{"formula": "Mg3Hf2O7", "sg": "No. 36", "xc": "PBEsol", "remark": "doubtful", "hole effective mass (harmonic mean over directions) [m_0]": 2.460}
{"formula": "ZrTa5C6", "sg": "No. 164", "case": "(0001) biaxial strain, ε = -1%", "xc": "PBEsol", "DOS within ~0.4 eV of EF [states/eV per atom]": 0.298}
{"formula": "wurtzite AlAs", "sg": "No. 186", "expt.": "AlAs (zinc blende, F-43m): highest zone-centre phonon = 363 cm⁻¹ (Raman)", "xc": "PBE", "remark": "without LO-TO splitting", "highest Γ-point phonon frequency [1/cm]": 349}
{"formula": "Ge3Br2I4", "sg": "No. 164", "case": "(0001) biaxial strain, ε∥ = +2%, ε⊥ = 0", "xc": "rev-vdW-DF2", "theoretical smallest direct gap [eV]": 1.355}
{"formula": "MnFe4Ni11", "sg": "No. 8", "case": "(010) biaxial strain, ε = +2.4%", "xc": "PBE", "net magnetic moment μ [μB/atom]": 1.3}
{"formula": "HfZr2Nb2N5", "sg": "No. 160", "case": "-1% uniaxial strain parallel to [0001]", "xc": "PBE", "DOS within ~0.2 eV of EF [states/eV per atom]": 0.363, "strain energy per atom [meV atom⁻¹]": 1.090, "longitudinal stress in uniaxial tension (+) or compression (−) [GPa]": -2.827}
{"formula": "TiN", "sg": "No. 225", "case": "keeping the HfN lattice", "xc": "MACE-MPA-0 (machine-learned potential)", "remark": "without LO-TO splitting", "highest Γ-point phonon frequency [1/cm]": 247}
{"formula": "GeBiSbTe4", "case": "sheet, +0.5% biaxial strain in its plane", "xc": "revPBE", "remark": "doubtful", "EA [eV]": 5.0}
{"formula": "TaNbV2O10", "sg": "Pm", "case": "+1% biaxial strain in the (100) plane", "xc": "WC", "theoretical energy gap [eV]": 1.4}
{"formula": "Rb5NaSe3", "sg": "No. 189", "xc": "r²SCAN", "theoretical energy gap [eV]": 1.5}
{"formula": "ordered Hf0.75Zr0.25O2", "sg": "No. 121", "xc": "HSE06@PBE", "theoretical smallest direct gap [eV]": 6.455}
{"formula": "ordered WSe1.5Te0.5", "sg": "No. 156", "xc": "PBE+D3(BJ)", "length of lattice vector a [Å]": 3.333, "unit-cell parameter c [Å]": 13.03, "mass per unit volume [g/cc]": 9.701, "average nearest-neighbor distance [Å]": 2.570}
{"formula": "Ni2Zn2PAs", "sg": "No. 99", "xc": "SevenNet-l3i5 (machine-learned potential)", "cell volume per atom [Å³/atom]": 14}
{"formula": "ordered Hf0.5Zr0.5O2", "case": "sheet", "xc": "PBEsol", "EA [eV]": 3.4}
{"formula": "Ba2ZrTiO6", "sg": "Pmm2", "xc": "LDA", "remark": "doubtful: it includes the strain energy of another functional's geometry", "formation energy [eV per atom]": -3.6}
{"formula": "HfZrGe2S8", "sg": "No. 3", "xc": "HSE06@PBE", "theoretical energy gap [eV]": 2.1}